Simulation summary

With evGW0@PBEsol, we obtain for ordered ZnAl0.5Ga1.5Se4 (R-3m) a calculated bandgap energy of 1.3 eV.
Calculations on the (101) surface of RhSn2 (I4/mcm) (8.5 Å film) with DFT-HSE06 (remark: doubtful) yield an electronic DOS in a window of about ±0.2 eV centered on the Fermi energy of 0.458 states/eV per atom.
Calculations on the (010) surface of Pu (Fddd) (9.7 Å film) with MS-B86bl (remark: doubtful: it includes the strain energy of another functional's geometry) yield a surface formation energy of 2.3 J/m2.
Calculations on Rb2CuAuCl6(100) surface (I4/mmm) (7.0 Å film) with DFT-PBEsol yield an ionization potential (IP) of 6.2 eV.
Calculations on Ti2GeO6 (C222) with DFT-PBEsol yield a ⟨ε∞⟩ of 3.234 and a static refractive index n(0) averaged over directions of 1.798.
With DFT-PBEsol, we obtain for ordered Zr0.8Ti0.2C(110) surface (I4/mmm) (6.9 Å film) a work function Φ of 3.9 eV.
Calculations on YHfCoAs2 (P63mc) with r2SCAN+rVV10 yield a calculated bandgap energy of 0.1 eV.
With DFT-PBEsol, we obtain for Cs2MoOBr5(100) surface (I4mm) (11.2 Å film) an ionization potential (IP) of 5.3 eV.
Calculations on Zn substituting for Al in Mo3Al2C (P4132) (1 in 16) with r2SCAN+rVV10 (remark: doubtful: the cells may differ in a second way, such as a distortion that only some of them made, so their differences needn't come from the stated change) yield an electronic DOS in a window of about ±0.4 eV centered on the Fermi energy of 0.592 states/eV per atom.
With DFT-r2SCAN, we obtain for Zr3Ti3GeSi2 (P31m) an electronic DOS in a window of about ±0.4 eV centered on the Fermi energy of 0.678 states/eV per atom.
Calculations on Ta2NbW3(010) surface (Cmmm) (20.4 Å film) with DFT-HSE06 (remark: doubtful: it includes the strain energy of another functional's geometry) yield a surface formation energy of 3.1 J/m2.
With HSE06+D3(BJ), we obtain for Ti3Sn6S6P2Se10 (Cm) (middle pair) an electronic DOS in a window of about ±0.4 eV centered on the Fermi energy of 0.282 states/eV per atom.
Calculations on K2NiF4-type Ca2GeO4 with SevenNet-l3i5 (machine-learned potential) yield a V/N of 12 Å3/atom. As measured, Ca2GeO4 (Pnma) has a volume of 14.46 Å³/atom (295 K, diffraction).
With DFT-HSE06, we obtain for Sn4GeSi7 (P1) (remark: doubtful: the average over energy may be far from the value at the Fermi level itself, and can even change the other way) an electronic DOS in a window of about ±0.4 eV centered on the Fermi energy of 0.028 states/eV per atom.
With DFT-HSE06, we obtain for Zr2S3 (R-3) an electronic DOS in a window of about ±0.4 eV centered on the Fermi energy of 0.329 states/eV per atom.
With r2SCAN+D3(BJ)+SOC, we obtain for CaPtP (P-6m2) (remark: doubtful: it includes the strain energy of another functional's geometry) a formation energy per atom of -1.3 eV atom⁻¹.
With vdW-DF-C09, we obtain for a neutral Se vacancy (site 3 of 3) in HfPt4S4Se6 (C2/m) (30-atom cell, from the pure elements) (remark: doubtful: it includes the strain energy of another functional's geometry) a formation enthalpy of 2.2 eV.
Calculations on Cd_Ti in NiAs-type TiSe (1 in 18) with DFT-HSE06 yield an electronic DOS in a window of about ±0.4 eV centered on the Fermi energy of 0.493 states/eV per atom.
With DFT-r2SCAN, we obtain for v_Hg^{0} (site 2 of 2) in CdHg2Zn3Se6 (Pmm2) (24-atom cell, from the pure elements) a formation enthalpy of 2.6 eV.
With rev-vdW-DF2, we obtain for Ge_Si (next to 5 Si, 4 V and 1 W) in TaV2W2Si10 (I4/mmm) (10% Ge) an electronic DOS in a window of about ±0.4 eV centered on the Fermi energy of 0.285 states/eV per atom.
Calculations on WTiO4(110) surface (Pmc21) (7.2 Å film) with HSE12s+SOC yield a calculated minimum direct band gap of 1.099 eV.
With HISS, we obtain for the (100) surface of TaRhNiZn (I-4m2) (7.7 Å film) an electronic DOS in a window of about ±0.2 eV centered on the Fermi energy of 0.409 states/eV per atom.
Calculations on MgSc2Au2(100) surface (P4/mbm) (11.5 Å film) with MS-B86bl (remark: doubtful: it includes the strain energy of another functional's geometry) yield a surface formation energy of 1.5 J/m2.
Calculations on SnPt4Se10 (P-3m1) with rev-vdW-DF2 yield an electronic DOS in a window of about ±0.4 eV centered on the Fermi energy of 0.200 states/eV per atom.
Calculations on H_O in zinc-blende ZnO (1 in 16) with DFT-PBEsol yield a calculated largest eigenvalue gap in the neighborhood of the Fermi level of 1.244 eV and a calculated electronic gap between occupied and empty levels of 0.000 eV. As measured, undoped ZnO (zinc blende, F-43m) has a band gap of 3.27 eV.
With rMS-RPBEl, we obtain for GdCrO3 (Pnma) (remark: not the ground state) a maximum spin magnetic moment on a single atom of 6.831 μB.
Calculations on Cs2LiSb(010) surface (Cmcm) (17.5 Å film) with DFT-PBEsol yield an electron affinity of 2.0 eV.
Calculations on Mn_Si (site 2 of 2) in 4H-SiC (1 in 16) with DFT-r2SCAN yield a substitution energy E_sub of 2.8 eV.
Calculations on Zr_Ta in LiBa3Ta2O9 (P-3m1) (1 in 6) with DFT-r2SCAN (remark: doubtful) yield a substitution energy E_sub of 2.0 eV.
With BLYP, we obtain for Ti4In2C(001) surface (I41/amd) (6.4 Å film) (remark: doubtful: the run may have ended in a false, metastable or unconverged electronic or spin state) a work function Φ of 3.8 eV.
With optPBE-vdW, we obtain for Ir_Ni^{0} in RuIr6Ni (P4/mmm) (32-atom cell) an electronic DOS in a window of about ±0.4 eV centered on the Fermi energy of 1.006 states/eV per atom.
Calculations on SnPb5SeTe2S3 (Pm) with PET-OMat-S (machine-learned potential) yield an isotropic shear modulus μ (Hill approximation) of 15.32 GPa, a Young's modulus (Voigt–Reuss–Hill average) of 38.89 GPa, a largest normal-mode wavenumber at the simulation cell's Brillouin-zone center of 203.2 cm^-1, an enthalpy of mixing ΔH_mix from the Pm end members SnPb5SeTe5 and SnPb5SeS5 of 34.36 meV atom⁻¹, a Poisson's ratio (Voigt–Reuss–Hill average) of 0.269 and a polycrystalline P-wave velocity of 2.639 km s⁻¹.